DFT results

Formula & Space group & Theory & Remark & Total magnetic moment per atom [μ_B/atom] & measured \\
\hline
Heusler Co2FeGa & - & r²SCAN+D4 & - & 1.28 & saturation moment per atom 1.292 μB \\
C15 TaV2 & No. 227 & r²SCANh & - & 0.10 & - \\
perovskite GdScO3 & - & LDA & in its own antiferromagnetic order & 0.00 & - \\
C15 YFe2 & - & B3LYP & - & 0.05 & saturation moment per atom 0.97 μB \\
EuCdGeS4 & No. 40 & vdW-DF3-opt2 & in its own antiferromagnetic order & 0.00 & - \\
Heusler Co2TiAl & No. 225 & optB88-vdW & - & 0.25 & saturation moment per atom 0.185 μB \\
Cs2KMnF6 & No. 225 & LAK & - & 0.40 & - \\
L12 ThRh3 & - & AM05 & - & 0.00 & - \\
Ru2VSi & Fm-3m & B3LYP & in its own antiferromagnetic order & 0.00 & - \\
rock-salt TiN & - & r²SCAN+D3 & - & 0.00 & - \\
LiNiPO4 & Pnma & B3LYP & in its own antiferromagnetic order & 0.00 & - \\
γ′-Fe4N & - & PBE & - & 1.99 & saturation moment per atom 1.77 μB (γ′, antiperovskite, 0 K) \\